Calculated properties

L12 Fe3Pt [Pm-3m], (111) surface, 4.3 Å film by DFT-PBE => surface formation energy 1.89 J/m2
TaSeSI2, sheet by PBE0@PBE => E_vac − E_VBM 5.70 eV
Sc2S2Se [I-4m2], (100) surface, 7.6 Å film by DFT-r2SCAN => conduction band minimum below the vacuum level 5.31 eV
BaSrHgBi2 [Ima2] by DFT-PBE => density of electronic states g(E) within roughly 0.4 eV on either side of the Fermi level 0.229 states/eV per atom
nickel monoaluminide (NiAl) [R-3m], neutral Al vacancy (V_Al), biaxially strained by +1.6% in the (0001) plane ({111} in cubic notation), cell of 32 atoms, aluminum-rich conditions by DFT-r2SCAN => formation energy E_f 2.33 eV
vanadium(III) chloride (VCl3) [R-3] by DFT (LDA) => computed electronic band gap 0.00 eV; vs experimental value: VCl3 (R-3): band gap = 2.08 eV (film, 1 layer, 4.3 K, scanning tunnelling spectroscopy)
TaWSi4 [Cmmm], neutral Si vacancy (V_Si) (next to 5 Si, 3 Ta and 2 W), 36-atom cell, μi = μi(pure element) by r²SCAN+SOC (remark: doubtful: it includes the strain energy of another functional's geometry) => formation energy E_f 2.98 eV
Li2NbSbO6 [R-3] by DFT-PBE => cell parameter a 5.195 Å, lattice parameter c 13.85 Å
Ga3TeSeS, sheet by DFT-PBEsol (remark: doubtful: it includes the strain energy of another functional's geometry) => enthalpy of mixing from the two-dimensional end members Ga3TeSe2 and Ga3TeS2 of the same structure type 0.562 meV per atom
Sr2SeS [P4/nmm], Sb substituting for Se (site 2 of 2), 25% Sb by WC (remark: doubtful) => total spin moment per cell 0.238 Bohr magnetons, largest local magnetic moment (spin contribution) 0.086 Bohr magnetons
(1 0 0) InGaAlN3 surface [P2_1], 14.7 Å thin film by HSE06@PBE => computed lowest direct bandgap 2.625 eV
ZrNiSi2 [Pmn21], (100) surface, 7.7 Å film by DFT-PBEsol => computed electronic band gap 0.00 eV
(1 0 0) Fe2AlB2 MAB phase surface, 7.2 Å thin film by DFT-PBEsol => magnetic moment 0.36 Bohr magnetons per atom
(0 1 0) AgTlSe surface [Pnma], 7.0 Å thin film by DFT-PBE => avg. NN distance rNN 2.729 Å, geometric slab thickness excluding atomic radii 5.347 Å, minimum interatomic distance 2.494 Å
LaYAuCuO4 [P-6m2], substitutional Ag on the Cu site (Ag_Cu), 1/6 substitution by HSE03 => computed largest eigenvalue gap in the neighborhood of the Fermi level 3.308 eV, computed energy of the lowest unoccupied state relative to the highest occupied state 3.308 eV
Hf4S5Se2Te [Cm] by PET-MAD-S 1.6 (machine-learned potential) => compression modulus 44 GPa
CuTi2S4 [I4_1/amd], substitutional Fe on the Cu site (Fe_Cu), 1/4 substitution by DFT-PBE => cell parameter a 7.086 Å, lattice parameter c 10.03 Å, average distance from the dopant site to its 4 nearest neighbors 2.235 Å, per-atom volume change ΔV/V0 0.104 %
In2AlNP2 [P3m1], neutral Al vacancy (V_Al), 24-atom cell, μi = μi(pure element) by r²SCAN+D3(BJ) (remark: doubtful: it includes the strain energy of another functional's geometry) => formation energy E_f 3.16 eV
In2MoO6 [P4_2/mnm] by PBEsol0 => computed lowest direct bandgap 2.918 eV
TaSnS4 [P2/m], two-dimensional structure, 2L by r²SCAN+D3(BJ) => avg. NN distance rNN 2.482 Å, thickness d from the bottommost to the topmost atom 8.674 Å, average layer spacing d_avg 5.807 Å
V2ClF2Br3, two-dimensional structure by DFT-r2SCAN => avg. NN distance rNN 2.229 Å, thickness d from the bottommost to the topmost atom 3.042 Å, cell parameter a 6.000 Å, lattice constant b 10.61 Å, mean Cl–neighbor distance (2 nearest neighbors) 2.432 Å, mean F–neighbor distance (2 nearest neighbors) 1.971 Å
AuCu2Sn [Cmcm], (001) surface, 8.8 Å film by DFT-PBE (remark: doubtful: it includes the strain energy of another functional's geometry) => surface formation energy 0.63 J/m2
Cs4Au7Sn2 [R-3m], substitutional Bi on the Sn site (Bi_Sn), 1/4 substitution by DFT-r2SCAN => cell parameter a 6.951 Å, lattice parameter c 30.08 Å, average distance from the dopant site to its 4 nearest neighbors 2.868 Å, per-atom volume change ΔV/V0 1.922 %
(0001) 4H-germanium surface, 20.0 Å layer with hydrogen surface passivation by DFT-HSE06 => conduction band minimum below the vacuum level 4.00 eV
(1 0 0) Ti3MoN2 surface [Imm2], 6.2 Å thin film by DFT-PBE (remark: doubtful: it includes the strain energy of another functional's geometry) => surface formation energy 1.81 J/m2
(1 1 0) AlCu surface [P4/mmm], 6.0 Å thin film by DFT-r2SCAN => density of electronic states g(E) within roughly 0.2 eV on either side of the Fermi level 0.327 states/eV per atom
MgHgZnTe3 [P3m1] by PET-OMat-S (machine-learned potential) => cell volume per atom 33.6 A^3/atom
ordered Mg0.5Zn0.5Se [R-3m] by DFT-r2SCAN => computed lowest direct bandgap 1.205 eV
In2TaSbO8 [Cm] by DFT-PBEsol => ΔHf -1.88 eV per atom
NaScO2 [R-3m], substitutional Hf on the Sc site (Hf_Sc), +4.5% equibiaxial strain parallel to (0001), Hf doping level 7.69% by DFT-PBEsol => cell parameter a 3.292 Å, lattice parameter c 15.93 Å, average distance from the dopant site to its 6 nearest neighbors 2.132 Å, per-atom volume change ΔV/V0 0.231 %
ordered InP0.25As0.5Sb0.25 [R3m], substitutional Si on the Sb site (Si_Sb), 1/4 substitution by DFT-PBE (remark: doubtful: the moment doesn't fit the electron count, so bands are partly filled on this k-mesh) => total spin moment per cell 0.630 Bohr magnetons, largest local magnetic moment (spin contribution) 0.053 Bohr magnetons
ZrTi2FeNi2 [P21/m] by MACE-MPA-0 (machine-learned potential) (remark: doubtful) => cell volume per atom 14.5 A^3/atom